| compound | symmetry | case | observed | theory | remark | result |
|---|---|---|---|---|---|---|
| monoclinic ordered Ga₀.₃₇₅Al₀.₆₂₅As | Cm | Cm chemical order, 50% hetero-pairs | - | r2SCAN | - | volume 22.8 A^3/atom |
| Nb3MoC4 | R-3m | - | - | PBEsol | - | volume 10.8 A^3/atom |
| MgTaPd6 | P4/mmm | - | - | r2SCAN | - | enthalpy of formation -0.55 eV atom⁻¹ |
| trigonal ordered GaSe₀.₆₂₅S₀.₃₇₅ | P3m1 | ε_biax = +1% in the (0001) plane | - | HSE06@PBE | - | calculated VBM–CBM gap 1.73 eV |
| cubic ZrRb₂Br₆ | Fm3̄m | - | - | PBEsol | - | enthalpy of formation -1.78 eV atom⁻¹ |
| rhombohedral MgBaSeSO₈ | R3 | under 2.5 GPa | - | HSE06 | - | lattice parameter along the a axis 4.927 Å; unit cell dimension c 22.02 Å; volumetric mass density 4.312 g/cc; average nearest-neighbor distance 1.703 Å; shortest Se nearest-neighbour distance 1.632 Å; longest Se–X distance (X = first-shell neighbor) 1.647 Å |
| tetragonal GaPd₂Fe | P4/mmm | - | - | HSE06 | - | average DOS within approximately ±0.2 eV of the Fermi level 0.269 states/eV per atom; spin polarisation near the Fermi level -37.51 %; max. atomic spin moment ms 3.491 Bohr magnetons |
| monoclinic Ni₂F₅ | C2/c | - | - | HSE06 | - | max. atomic spin moment ms 1.472 Bohr magnetons |
| cubic SnCu₄Sr | F4̄3m | - | - | HSE06 | - | calculated VBM–CBM gap 0.41 eV |
| orthorhombic carbon bisulfide | Cmce | under 4 GPa | - | LDA | doubtful | electron band mass 0.42 mₑ |
| BeHgSi2N4 | C222 | - | - | mBEEF | - | average DOS within approximately ±0.2 eV of the Fermi level 0.193 states/eV per atom |
| SO3 | P21/c | +1% uniaxial strain along [001] | - | HSE06+BSE | - | electron–hole binding energy of the lowest direct excitonic state 2.239 eV; lowest optically allowed excitonic transition energy 5.826 eV; n_BSE(589 nm) 1.698 |
| Ag2HgSiSe4 | Pmn21 | - | - | r²SCANh | - | calculated minimum direct energy gap 0.978 eV; median of the optical transition energies 5.175 eV |
| rhombohedral In₄Te₂SeS | R3m | ε_biax = +2.25% in the (0001) plane | - | r²SCAN+D3(BJ) | - | strain-induced change in total energy 6.781 meV per atom; average in-plane stress (tensile positive) 1.468 GPa |
| orthorhombic Be₂HgMgCd₄Te₈ | Imm2 | [001]–[010] shear strain: +1.2% | - | PBEsol | - | electron band mass 0.09 mₑ |
| monoclinic In₂CuPd₂ | C2/m | cell parameters taken from Au₂CuIn₂ | - | PBEsol | - | average nearest-neighbor distance 2.750 Å; mean distance d_avg of the 12 nearest atoms from the Pd site 2.924 Å |
| cubic RhTiLiGe | F4̄3m | - | - | PBEsol | - | Poisson's ratio from the Hill-averaged bulk and shear moduli 0.286; polycrystalline longitudinal sound velocity 6.037 km/s; S-wave velocity of the polycrystalline material 3.302 km/s; θD^el 462.0 K |
| trigonal CrTaTi₄Si₄ | P3m1 | - | - | PBEsol | - | calculated VBM–CBM gap 0.00 eV |
| cubic Nb₄NaCs₃O₁₂ | Im3̄m | - | - | SevenNet-0 (machine-learned potential) | - | GH 101.6 GPa; E_Hill 254.5 GPa; elastic modulus C11 332.9 GPa; elastic modulus C12 90.64 GPa; elastic modulus C44 90.28 GPa; Poisson's ratio from the Hill-averaged bulk and shear moduli 0.253 |
| monoclinic InKAs | C2/m | - | - | r2SCAN | - | calculated minimum direct energy gap 0.925 eV |
| cubic Cu₄Co₈Nb₃Hf | Pm3̄m | cell parameters taken from HfNb₃Co₈Al₄ | - | rMS-RPBEl | - | calculated VBM–CBM gap 0.00 eV |
| rhombohedral BiCsSe₂ | R3m | - | - | PET-MAD-S 1.6 (machine-learned potential) | - | elastic modulus C44 19.16 GPa; Poisson's ratio from the Hill-averaged bulk and shear moduli 0.271; polycrystalline longitudinal sound velocity 3.023 km/s; S-wave velocity of the polycrystalline material 1.695 km/s; θD^el 172.8 K |
| Hf4WSe5Te5 | P3m1 | - | - | r²SCAN-L | doubtful: the average over energy may be far from the value at the Fermi level itself, and can even change the other way | average DOS within approximately ±0.4 eV of the Fermi level 0.306 states/eV per atom |
| orthorhombic RuTiSb₂O₈ | Amm2 | - | - | PBEsol | - | volume 12.5 A^3/atom |
| orthorhombic NbLu₃O₇ | Cmcm | - | - | HLE16 | - | directional harmonic mean hole mass ⟨1/mh*⟩⁻¹ 2.544 mₑ |
| rhombohedral RhAuO₂ | R3̄m | [11̄00]–[0001] shear strain: +5.4% | - | SCAN0 | - | onset of the high-absorption region (α ≥ 10/μm) 3.458 eV; reflectance (589 nm) 25.90 %; refractive index n (λ = 589 nm) 3.073; imaginary refractive index (589 nm) 0.000; refractive index n (λ = 193 nm) 2.365; imaginary refractive index (193 nm) 2.269 |
| rhombohedral IrY₆O₁₂ | R3̄ | - | - | LAK | - | max. atomic spin moment ms 1.806 Bohr magnetons |
| trigonal Al₃CoNi₂ | P3m1 | - | - | RPA@PBEsol | doubtful: it includes the strain energy of another functional's geometry | enthalpy of formation -0.18 eV atom⁻¹ |
| orthorhombic Na₂FeC₅N₆H₄O₃ | Pnnm | ε_biax = -1% in the (001) plane | unstrained Na2FeC5N6H4O3 (Pnnm): optical gap 2.5 eV (single crystal, along c, 100 K, polarized absorption) | MS1 | - | calculated VBM–CBM gap 2.53 eV |
| rhombohedral Be₄Hg₃S₃Te₄ | R3m | - | - | PET-OMat-S (machine-learned potential) | - | volume 24.0 A^3/atom |
| hexagonal palladium monosulfide | P6₃/mmc | - | - | PBEsol | doubtful | average electron speed at the Fermi level 3.797 10⁵ m/s |
| tetragonal Fe₂VTiTa₄ | P4/mmm | - | - | HSE06 | - | calculated VBM–CBM gap 0.00 eV |